Calculated properties

compound & space group & functional & result & expt. \\
\hline
Lu2S3 & Pnma, no. 62 & GGA-PBE & volume 24.8 Å³ per atom & - \\
AgTaO3 & Im-3 & r²SCAN & density 9.22 g/cm³; energy above competing phases 0 meV/atom; cohesive energy 6.10 eV/atom & AgTaO3 (perovskite type): density = 9.244 g/cm³ (X-ray cell volume) \\
ordered MgAl2Te1.5S2.5 & P1, no. 1 & r²SCAN & density 3.18 g/cm³; cohesive energy 3.92 eV/atom & - \\
ThSnBr6 & P-6, no. 174 & r²SCAN+rVV10 & formation energy -1.53 eV per atom & - \\
MnAs2 & I212121, no. 24 & r²SCAN & density 5.07 g/cm³; energy above competing phases 150 meV/atom; cohesive energy 3.14 eV/atom & - \\
struvite-type RbMgPO4·6H2O & - & r²SCAN+rVV10 & density 2.25 g/cm³; energy above competing phases -13 meV/atom; cohesive energy 4.07 eV/atom & - \\
CoThI6 & P-1, no. 2 & r²SCAN+U+rVV10 & volume 43.1 Å³ per atom & - \\
CuTaW2S6 & P63/mcm, no. 193 & GGA-PBE & density 7.67 g/cm³; energy above competing phases 61 meV/atom; cohesive energy 5.45 eV/atom & - \\
Li6Ni5Al8O20 & Cm & r²SCAN+U & formation energy -2.56 eV per atom & - \\
SiH2Se & P21/c, no. 14 & r²SCAN+D4 & volume 16.4 Å³ per atom & - \\
PtCOI2 & C2/c, no. 15 & r²SCAN+D4 & net magnetic moment 0.00 μB per atom & - \\
brannerite-type ThTi2O6 & - & GGA-PBEsol & volume 12.7 Å³ per atom & volume = 12.86 Å³/atom (diffraction) \\